Calculated properties

With r2SCAN, of the electrons alone, we obtain for BaHgO2 in R-3m, rhombohedral a birefringence of 0.271 and a refractive index of 1.863.
Calculations on BaAgCu3Se3 in Cmcm, orthorhombic (element: Cu) with GGA-PBEsol yield a lowest frequency by PBEsol among the optical phonons at the zone's centre and the waves that double the cell of 15 cm⁻¹.
With r2SCAN with independent particles and HSE06's gap, at long wavelengths, we obtain for In2(BF4)F in P-1 a long-wave birefringence by independent particles of 0.603 and a long-wave refractive index by independent particles of 1.95.
Calculations on MgPd6BBi in P4/nmm, tetragonal with r²SCAN yield a net magnetic moment of 0.00 μB per atom.
Calculations on LaNi4Be in P-6m2, hexagonal with GGA-PBEsol yield a density of 7.97 g/cm³ and a states at Fermi level of 0.67 per eV per atom.
Calculations on chalcopyrite AgAlS2 with HSE06+D3 yield a volume of 20.5 Å³ per atom. As measured, AgAlS2 (I-42d) has a volume of 20.80 Å³/atom (diffraction).
Calculations on Cu3Ge4As7 in C2 with PBEsol, quasi-harmonic to first order yield a mean linear thermal expansion at 300 K by PBEsol of 6.0 10⁻⁶/K, a mean linear thermal expansion from 300 to 1000 K by PBEsol of 6.7 10⁻⁶/K, a mean Grüneisen parameter at 300 K by PBEsol of 0.73 and a thermal pressure coefficient at 300 K by PBEsol of 1.33 MPa/K.
Calculations on BaHf(BO3)2 in R-3 (temperature: 300) with r²SCAN yield a share of the heat-carrying phonons' scattering that is by four-phonon collisions at 300 K by the Boltzmann equation in r2SCAN of 34 %.
With HSE06, on the structure from r2SCAN+rVV10, of the electrons alone, at long wavelengths, we obtain for KAg2P in P4/nmm a refractive index in HSE06 of 2.736 and a birefringence in HSE06 of 0.891.
With r2SCAN+rVV10, we obtain for CsBi5S8 in C2/m, monoclinic a density of 5.94 g/cm³, an energy above competing phases of 27 meV/atom and a cohesive energy of 3.30 eV/atom.
Calculations on Y2Zr3O9 in P1 with r²SCAN (remark: without LO-TO splitting) yield a highest zone-center phonon frequency of 798 cm⁻¹.
With r2SCAN, of the electrons alone, at long wavelengths, we obtain for MoO3 in P21, monoclinic a birefringence of 0.354 and a refractive index of 2.326. In experiments on MoO3 (Pnma), the refractive index is 2.3.
Calculations on KCuSe in P63/mmc with r2SCAN+rVV10 yield a density of 4.27 g/cm³, an energy above competing phases of 11 meV/atom and a cohesive energy of 3.39 eV/atom.
With r²SCAN, we obtain for SnP2S6 in C2, monoclinic an electronic permittivity of 6.05. Experimentally, SnP2S6 (R3) has an electronic permittivity of 4.551 (single crystal, along c, constant term A).
With r²SCAN, we obtain for Sr2Pt2In in C2/c, monoclinic a net magnetic moment of 0.00 μB per atom.
With GGA-PBEsol, we obtain for Li2AuVS4 in P-42m, tetragonal (temperature: 300) a lattice thermal conductivity in its best direction at 300 K by the Boltzmann equation in PBEsol of 4.05 W/(m K), a lattice thermal conductivity in PBEsol at 300 K in the worst direction of 1.40 W/(m K), a ratio of the lattice thermal conductivity in PBEsol at 300 K in the best direction to that in the worst of 2.9, a mean lattice thermal conductivity with one isotope of each element at 300 K by the Boltzmann equation in PBEsol of 2.29 W/(m K), a mean width of the phonons, as a share of their frequency, at 300 K by the Boltzmann equation in PBEsol of 5.7 % and a free path beyond which half of the heat is carried at 300 K by the Boltzmann equation in PBEsol of 39.4 nm.
With r²SCAN, we obtain for ZrV2O7 in Pnnm, orthorhombic a volume of 18.6 Å³ per atom.
Calculations on KCdP in P4/nmm with r2SCAN+rVV10 with independent particles and HSE06's gap yield an electronic permittivity by independent particles of 7.82, a spread of the onset of absorption between polarisations of 0.54 eV and an absorption coefficient at 589 nm of 5.42 per μm.
Calculations on Ti2SnC MAX phase in P63/mmc, hexagonal with GGA-PBEsol yield a formation energy of -0.81 eV per atom.
With GGA-PBEsol, we obtain for Cs4C29 in P2/m (wavelength: 633, thickness: 10) a contrast of the reflectance between polarisations at 633 nm of 17 points and a redness a* less yellowness b* of 25.
With r2SCAN+rVV10, we obtain for KAu(SH)2 in C2, monoclinic a bulk modulus of 15 GPa.
With HSE, we obtain for GaAlBr4 in I-42m, tetragonal a calculated band gap of 4.37 eV.
Calculations on Ta4AsTe4 in P4/mcc with r2SCAN+rVV10 yield a formation energy of -0.34 eV per atom.
With r2SCAN+rVV10, we obtain for HfGeTe4 in Cmc21, orthorhombic a density of 7.10 g/cm³, an energy above competing phases of -14 meV/atom and a cohesive energy of 3.99 eV/atom. Measurements on it find a density of 7.35 g/cm³ (orthorhombic, 113 K, X-ray density).